First-principles data

formula, symmetry, system, theory, result, observed
orthorhombic W2IrPt, Cmmm, -, DFT (PBEsol), bulk modulus 348 GPa, -
BeO, P42/mnm, -, DFT (PBEsol), elastic constant C33 459.1 GPa; elastic constant C44 128.7 GPa; Poisson's ratio (Hill average) 0.240; longitudinal speed of sound in a polycrystal 11.38 km/s; transverse speed of sound in a polycrystal 6.653 km/s; elastic Debye temperature 1140 K, "BeO (P63mc): Poisson's ratio = 0.26 (ceramic), longitudinal speed of sound = 11.5 km/s (ceramic, sample density 2.84 g/cm3, not fully dense), transverse speed of sound = 7.03 km/s (ceramic, Thermalox grade, sample density 2.84 g/cm3); BeO (hexagonal, P63mc): Debye temperature = 1260 K"
tetragonal LuCoBN, P4/nmm, -, MS1, energy of formation -1.07 eV per atom, -
triclinic BaCu2GeS3Se, P1, -, r²SCAN+D3(BJ), energy of formation -0.93 eV per atom, -
trigonal ordered CdBeS0.5Se1.5, P3m1, -, DFT (PBEsol), energy of formation -0.63 eV per atom, -
trigonal CsPbAlCl6, P312, -, DFT (PBEsol), mean electron mass 1.18 electron masses, -
Rb2PdSSe, Imm2, -, DFT-LDA, lowest optical phonon at the zone centre (negative if imaginary) 58.90 cm⁻¹, -
1T-hafnium diselenide, P-3m1, uniaxial [0001] strain of +1%, rev-vdW-DF2, calculated smallest direct gap 1.390 eV, "unstrained HfSe2 (1T, P-3m1): smallest direct gap = 2.02 eV (reflectivity)"